Computed values

monoclinic BeGaSiP3 [Cc]
functional: r²SCAN+rVV10
volume: 17.7 Å³/atom

monoclinic Ca3TiO5 [C2/m]
functional: r2SCAN
volume: 13.7 Å³/atom

antiperovskite Sr3SnO
functional: r²SCAN+rVV10
volume: 26.9 Å³/atom

K2CuNbSe4 [Fddd]
functional: HSEsol
volume: 28.6 Å³/atom

monoclinic La5V2O12 [C2]
functional: r²SCAN+U
volume: 15.1 Å³/atom

Y2Mn2Cm2O5Te2F2 [C2]
functional: r2SCAN
volume: 17.2 Å³/atom

Th2ScCPO2 [R3m]
functional: r2SCAN
volume: 17.5 Å³/atom

monoclinic RbFe12Si16O48 [C2]
functional: r²SCAN+U+rVV10
volume: 12.4 Å³/atom

tetragonal BaMg2In2N4 [I41/a]
functional: r2SCAN
volume: 15.4 Å³/atom

FeCoAl3 [R3m]
functional: r2SCAN
volume: 12.6 Å³/atom

orthorhombic AlTiTaN4 [Imma]
functional: r2SCAN
volume: 11.0 Å³/atom

hexagonal Ba2CrRuO6 [P-6m2]
functional: r2SCAN
volume: 13.4 Å³/atom

SrRuO3(O2) [P21/m]
functional: r2SCAN
volume: 12.9 Å³/atom

Tl2MgSnTe4 [P2/m]
functional: r²SCAN+rVV10
volume: 31.1 Å³/atom

monoclinic PrB2O4Cl [P21]
functional: r²SCAN+rVV10
volume: 13.2 Å³/atom
measured: PrB2O4Cl (P-1): volume 13.12 Å³/atom (diffraction)

tetragonal ordered Sr0.25Ca0.75CrO2 [P4/mmm]
functional: r²SCAN+U
volume: 12.5 Å³/atom